First-principles data

Formula & Space group & System & Method & Remark & Maximum zone-center phonon frequency (no LO-TO splitting) [cm⁻¹] & observed \\
\hline
AlCuTi & I4mm & - & PET-OMAD-S (machine-learned potential) & without LO-TO splitting & 301 & - \\
alpha-MoB2 & P6/mmm & under 16 GPa & r2SCAN & without LO-TO splitting & 919 & - \\
half-Heusler CoTiSb & - & under 2 GPa & AM05 & doubtful: the differences between the cells may be largely numerical noise or rounding; without LO-TO splitting & 264 & CoTiSb (half-Heusler, F-43m) at ambient pressure: highest zone-centre phonon 264 cm⁻¹ (300 K, Raman spectroscopy) \\
Al2NP & P3m1 & - & PBEsol & without LO-TO splitting & 644 & - \\
beta-Sn & I41/amd & - & PBE+D3(BJ) & without LO-TO splitting & 129 & highest zone-centre phonon 125.1 cm⁻¹ (beta-Sn, body-centred tetragonal, 300 K, Raman scattering) \\
IrRuSi2 & P4/mmm & - & PBEsol & without LO-TO splitting & 420 & - \\
Au2Y & I4/mmm & lattice fixed to that of ScAu2 & PET-OMAD-S (machine-learned potential) & without LO-TO splitting & 222 & - \\
Ti2ZrNbN4 & P4/mmm & - & PBEsol & without LO-TO splitting & 632 & - \\
padmaite (BiPdSe) & - & - & PET-OMAD-S (machine-learned potential) & without LO-TO splitting & 179 & - \\
Mg2Si & Fm-3m & - & PBE & without LO-TO splitting & 273 & highest zone-centre phonon 267 cm⁻¹ (at 300 K) \\
fluorite-type LaH2 & Fm-3m & - & PBEsol & without LO-TO splitting & 963 & - \\
AlB2-type TiB2 & P6/mmm & under 2.5 GPa & PBEsol & without LO-TO splitting & 914 & - \\
rorisite (CaFCl) & P4/nmm & -1.5% biaxial strain in the (001) plane & PBEsol & without LO-TO splitting & 349 & - \\
Ir2AgTi & P4/mmm & lattice fixed to that of TiAgAl2 & PBEsol & without LO-TO splitting & 190 & - \\
AlPdLi2 & F-43m & - & PBEsol & without LO-TO splitting & 439 & - \\
HfZr3N4 & I4/mmm & - & r2SCAN & without LO-TO splitting & 501 & - \\
AlYNAs & P3m1 & - & PBEsol & without LO-TO splitting & 646 & - \\
TaLiO3 & P6322 & - & PET-OMAD-S (machine-learned potential) & without LO-TO splitting & 847 & - \\
CsK2P & Fm-3m & - & AM05 & without LO-TO splitting & 124 & - \\
AlGa2P2As & Cm & - & PBEsol & without LO-TO splitting & 429 & - \\
antiperovskite InTi3C & - & lattice fixed to that of Ti3AlC & PET-OMat-S (machine-learned potential) & without LO-TO splitting & 693 & - \\
rock-salt BaS & Fm-3m & +1.6% biaxial strain in the (001) plane & PBEsol & without LO-TO splitting & 158 & unstrained BaS (Fm-3m): highest zone-centre phonon 150 cm⁻¹ (infrared reflection TO mode) \\
2H-ZnS & - & -0.5% axial strain in the [0001] direction & Stillinger-Weber (force field) & without LO-TO splitting & 474 & unstrained ZnS (F-43m): highest zone-centre phonon 277 cm⁻¹ (Raman scattering at room temperature) \\
Pb3Ca & Pm-3m & lattice fixed to that of LaPb3 & PBEsol & without LO-TO splitting & 151 & - \\